{"compound": "CdAlSbTe", "space_group": "R3m", "method": "QSGW", "minimum direct band gap (QSGW) [eV]": 2.25}
{"compound": "zinc-blende AlN", "experimental value": "AlN (F-43m): smallest direct gap 5.93 eV (film, spectroscopic ellipsometry)", "method": "QSGW", "minimum direct band gap (QSGW) [eV]": 7.17}
{"compound": "ZnGa2O4 spinel", "method": "QSGW", "minimum direct band gap (QSGW) [eV]": 6.66}
{"compound": "In2SnTe", "space_group": "I-42d", "method": "QSGW", "minimum direct band gap (QSGW) [eV]": 0.31}
{"compound": "Mg3BN3", "space_group": "P6_3/mmc", "method": "QSGW", "minimum direct band gap (QSGW) [eV]": 4.35}
{"compound": "Ca3BN3", "space_group": "P4/mmm", "method": "QSGW", "minimum direct band gap (QSGW) [eV]": 2.51}
{"compound": "Hg2CdTeSe2", "space_group": "Cmc2_1", "method": "QSGW", "minimum direct band gap (QSGW) [eV]": 0.65}
{"compound": "C6O2F4", "space_group": "P21/c", "method": "QSGW", "minimum direct band gap (QSGW) [eV]": 5.68}
{"compound": "YBi2O4Cl", "space_group": "P4/mmm", "method": "QSGW", "minimum direct band gap (QSGW) [eV]": 4.21}
{"compound": "AgHg2BSe4", "space_group": "I-4", "method": "QSGW", "minimum direct band gap (QSGW) [eV]": 0.96}
{"compound": "rhombohedral LaWN3", "experimental value": "smallest direct gap 2.2 eV (powder)", "method": "QSGW", "minimum direct band gap (QSGW) [eV]": 2.37}
{"compound": "In2Te5(I)", "space_group": "Cc", "method": "QSGW", "minimum direct band gap (QSGW) [eV]": 1.84}
{"compound": "chalcopyrite CuInS2", "space_group": "I-42d", "experimental value": "band gap 1.53 eV (chalcopyrite, single crystal, 300 K, spectroscopic ellipsometry)", "method": "QSGW", "minimum direct band gap (QSGW) [eV]": 1.43}